{"formula": "MnFeNi", "sg": "Fmm2", "xc": "RPBE", "calculated band gap [eV]": 0.00}
{"formula": "Cd2MgS3", "sg": "P3m1", "xc": "HSE06@PBE", "calculated min. direct gap [eV]": 2.539}
{"formula": "Ag", "sg": "C2/m", "case": "-2.4% biaxial strain in the (001) plane", "measured": "unstrained Ag (Fm-3m): band gap = 0 eV (a metal, no gap)", "xc": "PBE", "calculated band gap [eV]": 0.00}
{"formula": "rock-salt titanium(III) nitride", "measured": "Poisson's ratio = 0.25, longitudinal speed of sound = 9.4 km/s (Brillouin scattering), transverse speed of sound = 5.72 km/s (Brillouin scattering), Debye temperature = 636 K (B1, calorimetric, computed per mole of metal atoms, not per mole of all atoms, low-temperature specific heat)", "xc": "PBEsol", "Hill-averaged Poisson ratio": 0.229, "vL (polycrystal) [km s⁻¹]": 10.13, "polycrystalline transverse sound velocity [km s⁻¹]": 6.009, "θD from the mean sound velocity [K]": 942.0}
{"formula": "t-zirconium oxide", "case": "+3% uniaxial strain along [001], other dimensions held", "xc": "PBEsol", "average nearest-neighbor distance ⟨dNN⟩ [angstrom]": 2.067, "minimum distance from O to its nearest neighbors [angstrom]": 2.067, "largest O–ligand distance in the first coordination shell [angstrom]": 2.067}
{"formula": "monoclinic hafnium dioxide", "sg": "P21/c", "case": "-0.5% biaxial strain in the (010) plane", "measured": "unstrained HfO2 (monoclinic, P21/c): band gap = 5.8 eV", "xc": "HSE06@PBE", "calculated band gap [eV]": 5.89}
{"formula": "lead scandium tantalum oxide", "sg": "P4/mmm", "measured": "Pb2ScTaO6 (Fm-3m): highest zone-centre phonon = 830 cm⁻¹ (Raman scattering)", "xc": "LDA", "remark": "without LO-TO splitting", "highest-frequency Γ mode without LO–TO splitting [1/cm]": 784}
{"formula": "K2SbNbO6", "sg": "Fm-3m", "xc": "PBE", "remark": "without LO-TO splitting", "highest-frequency Γ mode without LO–TO splitting [1/cm]": 815}
{"formula": "lithium niobate-type TiFeO3", "case": "+2.25% biaxial strain in the (0001) plane", "xc": "PBEsol", "calculated band gap [eV]": 0.00}
{"formula": "CoNi3Ge4", "sg": "Pm", "xc": "PET-OMat-S (machine-learned potential)", "atomic volume [Å3/atom]": 13.5}
{"formula": "TaV4Mo", "sg": "F-43m", "xc": "PBE", "remark": "doubtful", "DOS within ~0.2 eV of EF [states/eV per atom]": 0.454}
{"formula": "ScGe2SbSe5", "sg": "P3m1", "xc": "rev-vdW-DF2", "atomic volume [Å3/atom]": 24.1}
{"formula": "CsCl-type RhIn", "xc": "PBE", "B0 [GPa]": 151}
{"formula": "cementite-type trinickel carbide", "xc": "r²SCAN", "atomic volume [Å3/atom]": 9.1}
{"formula": "ordered Hf0.5Zr0.5Se2", "case": "two-dimensional structure", "xc": "LDA", "remark": "doubtful: it includes the strain energy of another functional's geometry", "ΔHf [eV per atom]": -1.29}
{"formula": "TiTaAl6", "sg": "Cmmm", "case": "-2% biaxial strain in the (001) plane", "xc": "EAM (force field)", "remark": "doubtful: it relaxed to a cell whose proportions differ from the given one's by over 8%", "atomic volume [Å3/atom]": 16.5}
{"formula": "ordered Na0.5Li0.5TaSe3", "sg": "R3", "xc": "r²SCAN", "remark": "doubtful", "electron band mass [m₀]": 0.41}
{"formula": "TaNb2N3", "sg": "Cm", "xc": "MACE-MPA-0 (machine-learned potential)", "ΔHf [eV per atom]": -1.09}
{"formula": "RuNiGe", "sg": "P63/mmc", "xc": "PET-OMat-S (machine-learned potential)", "elastic stiffness constant C11 [GPa]": -1077, "elastic stiffness constant C12 [GPa]": 1574, "elastic stiffness constant C13 [GPa]": 107.1, "elastic stiffness constant C33 [GPa]": 326.8, "elastic stiffness constant C44 [GPa]": -3.97}
{"formula": "W2Nb3", "sg": "Fmmm", "case": "+1% biaxial strain in the (001) plane", "xc": "PBEsol", "DOS within ~0.2 eV of EF [states/eV per atom]": 0.769, "strain-induced change in total energy [meV/atom]": 2.977, "average in-plane stress (tensile positive) [GPa]": 2.867}
{"formula": "ordered In0.5Ga0.5S", "sg": "P63mc", "xc": "PET-OMAD-S+D3(BJ) (machine-learned potential)", "elastic stiffness constant C44 [GPa]": 13.46}
{"formula": "ordered PdNiGe0.5Si1.5", "sg": "Pm", "case": "+1.5% biaxial strain in the (010) plane, other dimensions held", "xc": "r²SCAN", "calculated band gap [eV]": 0.00}
{"formula": "dicobalt silicide", "sg": "Fm-3m", "case": "spins alternating (001) planes", "xc": "r²SCAN", "magnetization M [μB per atom]": 0.00}
{"formula": "Zn2SSe", "sg": "P3m1", "xc": "LDA", "atomic volume [Å3/atom]": 20.6}